Computed values

We ran DFT (r2SCAN) on cubic gold(I) iodide (AuI) (space group F-43m) and found that its cell volume per atom is 33.6 Å³/atom. In experiments on AuI (P42/ncm), the volume is 32.48 Å³/atom (diffraction).
We ran PET-MAD-S 1.6 (machine-learned potential) on monoclinic Sc2TiSiO7 (space group Cm) (-2.4% biaxial strain in the (001) plane) and found that its cell volume per atom is 12.0 Å³/atom.
We ran PET-OMat-S (machine-learned potential) on orthorhombic Hf3ZrN4 (space group Cmmm) (+1.5% uniaxial strain along [001]) and found that its cell volume per atom is 11.8 Å³/atom.
When tetragonal K2GeSnBr6 (space group P4/m) (at 4 GPa) is calculated with CHGNet 0.3.0 (machine-learned potential), the cell volume per atom is 30.0 Å³/atom.
When tetragonal Cu2CdSnTe4 (space group I-42m) is calculated with CHGNet 0.3.0 (machine-learned potential), the cell volume per atom is 31.2 Å³/atom.
When tetragonal RuCu2Co2 (space group I4/mmm) is calculated with DFT-PBE, the cell volume per atom is 12.0 Å³/atom.
We ran AM05 on wurtzite gallium nitride and found that its cell volume per atom is 11.3 Å³/atom. When it is measured, the volume is 11.52 Å³/atom (diffraction).
When orthorhombic Al3Mo2 (space group Fmmm) is calculated with EAM (force field) (remark: doubtful: it relaxed to a cell whose proportions differ from the given one's by over 8%), the cell volume per atom is 16.9 Å³/atom.